First-principles data

r2SCAN meta-GGA run on NaBaB5O9 (P21/c) finished: hole polaron level above the VBM = 2.58 eV, stabilisation energy of the self-trapped hole relative to the delocalised hole = 1.24 eV
r2SCAN meta-GGA run on Cs8(N3)7(OH) (Pmm2) finished: cell volume per atom = 22.2 A^3/atom
DD-RSH-CAM run on AlP (P63cm) finished: calculated bandgap = 2.95 eV [expt.: AlP (F-43m): band gap 2.45 eV (300 K, indirect absorption edge)]
HSE06 hybrid DFT run on CaLaTaO4F2 (P-1) finished: calculated bandgap = 5.94 eV
r2SCAN meta-GGA run on V4C3S2 (P-3m1) finished: bulk modulus B = 74 GPa
evGW0 run on K2S (Amm2) finished: calculated bandgap = 4.45 eV
r2SCAN+rVV10 run on La4Pd2ThTe8 (I-4) finished: net magnetic moment μ = 0.00 μB/atom
r2SCAN meta-GGA run on Sc2AsP(10-14) slab (R-3m) finished: WF = 4.39 eV